Crystal  Space group  Case  Theory  Remark  V/N [Å³ per atom]  measured
3C-germanium carbide  -  (110) plane strained biaxially by -2.25%  WC  -  11.7  -
CoPdGe2  Pmn21  -1.5% uniaxial strain along [100]  rSCAN  -  14.4  -
Co3Cu4Pt  P3m1  -  DFT (PBEsol)  -  11.7  -
Bi2O2Se  I4/mmm  -1.5% uniaxial strain along [001]  PBE+D3(BJ)  -  18.7  unstrained Bi2O2Se (I4/mmm): volume 18.49 Å³/atom (diffraction)
ZnSiN2  R3m  -  DFT (PBEsol)  -  10.5  -
rock-salt lithium chloride  -  (110) plane strained biaxially by +3%  r2SCAN meta-GGA  -  17.5  unstrained LiCl (Fm-3m): volume 17.00 Å³/atom (diffraction)
Pt2Al3  P-3m1  -  TPSS  -  16.1  -
GdGa3O6  Cm  -  DFT (PBEsol)  -  12.1  -
WMoSe4  P-6m2  (0001) plane strained biaxially by -1.6%  DFT-LDA  -  18.9  -
Si2GeC  Cm  -  MACE-MPA-0 (machine-learned potential)  doubtful: it relaxed to a cell whose proportions differ from the given one's by over 8%  14.9  -
ZrCu  Pm-3m  -  r2SCAN meta-GGA  -  17.4  -
SnGeS2  P4/mmm  -  DFT (PBEsol)  -  21.4  -
LiCr3O8  Pnnm  uniaxial [001] strain of -1%  PET-OMat-S (machine-learned potential)  not the ground state  12.5  -
half-Heusler MgAuSn  F-43m  -  DFT (PBEsol)  -  22.0  volume 21.95 Å³/atom (diffraction)
HfZrSe4  P4/mmm  -  PET-MAD-S 1.6 (machine-learned potential)  -  23.5  -
IrMoO5  Amm2  (001) plane strained biaxially by -0.8%  DFT (PBE)  -  13.1  -